First-principles data

[DFT (r2SCAN)] L12 FePt3 (Pm-3m, #221) (remark: not the ground state): lattice constant a = 3.890 Å, density = 18.09 g/cm³, mean distance to the nearest neighbour = 2.750 Å, shortest distance from Pt to its first shell of neighbours = 2.750 Å, longest distance from Pt to its first shell of neighbours = 2.750 Å; vs experimental value: a = 3.87 Å (L1_2), density = 18.42 g/cm³ (isoferroplatinum, calculated from X-ray cell)
[DFT (r2SCAN)] PtGe2 (Pnnm, #58), (001) biaxial strain, ε = -1%: lattice constant a = 5.707 Å, lattice constant b = 6.170 Å, lattice constant c = 3.015 Å, density = 10.65 g/cm³, mean distance to the nearest neighbour = 2.496 Å, shortest distance from Ge to its first shell of neighbours = 2.491 Å; vs experimental value: PtGe2 (Pnnm): a = 5.779, b = 6.197, c = 2.914 Å (diffraction, on the paper's own axes)